Simulation summary

A (11-20)-oriented surface of Fe7Co (P-6m2) (6.1-Å-thick slab) was studied in r²SCAN (remark: doubtful: this method may have relaxed the cell to another structure than the given one), where its electron work function equals 3.75 eV.
titanium orthosilicate (F-43m) was studied in B3LYP, where its calculated max. energy gap near EF equals 6.093 eV and its calculated highest occupied to lowest unoccupied eigenvalue gap equals 6.093 eV.
zirconium disilicide (P2_1/m) was studied in HSE, where its average volume per atom equals 16.5 Å³/atom. In experiments on ZrSi2 (Cmcm), the volume is 16.79 Å³/atom (diffraction).
Within PET-OMat-S (machine-learned potential), Cu6BiPS8 (F-43m) is found to have an average volume per atom of 19.2 Å³/atom.
A S-on-O substitution (S_O) (6-fold site) in Ba3SrTa2O9 (P-3m1) (site fraction 1/27) was studied in SOGGA (remark: doubtful: it includes the strain energy of another functional's geometry), where its substitutional energy equals 2.62 eV.
Within PET-OMat-S (machine-learned potential), TaFeB4 (P6/mmm) is found to have a G_Hill of 184.3 GPa, an isotropic Young's modulus in the Voigt–Reuss–Hill (VRH) scheme of 449.9 GPa, a C11 of 620.5 GPa, a C12 of 130.1 GPa, a C13 of 152.9 GPa and a C33 of 365.0 GPa.
A Rh-on-Cu substitution (Rh_Cu) in infinite-layer CaCuO2 (site fraction 1/8) was studied in r²SCAN (remark: doubtful), where its density of states N(E) averaged over approximately EF ± 0.4 eV equals 0.149 states/eV per atom, its spin polarization near the Fermi level equals -58.63 % and its net spin magnetic moment per cell equals 2.041 μ_B.
Within GGA-PBEsol, Hf2Mo3Si (P63/mmc) is found to have a density of states N(E) averaged over approximately EF ± 0.4 eV of 0.694 states/eV per atom.